half-Heusler HfCoSb by DFT (PBE) -> ρ 10.66 g cm⁻³, decomposition energy ΔE_d (compound minus competing phases) -254 meV per atom, cohesive energy E_c 5.39 eV atom⁻¹
calcium lanthanum chromium oxide CaLaCrO4 (space group Aem2, #39) by DFT (PBE) -> calculated E_gap 1.5 eV
lutetium aluminum selenide LuAlSe3 (space group Pnma, #62), gap: HSE06, wavelength: 589, thickness: 500 by r2SCAN+rVV10 with independent particles and HSE06's gap, at 589 nm -> n at 589 nm (for ħω < direct E_g) 2.53, Δn at 589 nm (for hν < direct E_g) 0.118
Ba2AgO3 (space group Immm) by DFT (r2SCAN) -> volume per atom 18 Å3/atom
lanthanum iron oxide LaFe2O6 (space group P-31m, #162) by DFT (r2SCAN) -> ΔE_f -2.1 eV atom⁻¹
lithium perrhenate (space group I-4, #82) by r2SCAN+rVV10 -> ΔE_f -1.9 eV atom⁻¹; vs experiment: LiReO4 (phase not stated): formation enthalpy = -1060.4 kJ/mol, or -1.8317 eV/atom (298.15 K)
Lu2Si2O7 (space group C2/m) by hybrid DFT (HSE06) -> volume per atom 13 Å3/atom; vs experiment: volume = 12.51 Å³/atom (293 K, diffraction)
RaMgAcTaO6 (space group P42/mmc, #131) by DFT (r2SCAN) -> ΔE_f -3.3 eV atom⁻¹
intermetallic ZrPt (space group Cmcm, #63) by DFT (r2SCAN) -> ΔE_f -1.2 eV atom⁻¹; vs experiment: formation enthalpy = -190 kJ/mol
lithium vanadium tungsten oxide LiVWO6 (space group Ama2, #40) by DFT (PBE) -> total magnetic moment per atom 0.0 Bohr magnetons per atom
Sc2CrBe3 (space group P63/mmc) by DFT (r2SCAN) -> bulk modulus B 85 GPa
TaNiIr2 (space group P4/mmm) by DFT (r2SCAN) -> ρ 18.44 g cm⁻³, cohesive energy E_c 7.30 eV atom⁻¹, D(E_F) 0.34 per eV per atom
intermetallic Cs3LiPb4 (space group R3m, #160) by DFT (r2SCAN) -> calculated E_gap 1.0 eV
LiTc (space group P-6m2), no spin by DFT (r2SCAN) -> ΔE_f 0.2 eV atom⁻¹
MgSb2O4 (space group P42/mbc, #135) by r2SCAN+rVV10 -> total magnetic moment per atom 0.0 Bohr magnetons per atom
intermetallic BaHg2In2 (space group I4/mmm, #139) by DFT (r2SCAN) -> ρ 8.84 g cm⁻³, decomposition energy ΔE_d (compound minus competing phases) -10 meV per atom, cohesive energy E_c 2.05 eV atom⁻¹, D(E_F) 0.41 per eV per atom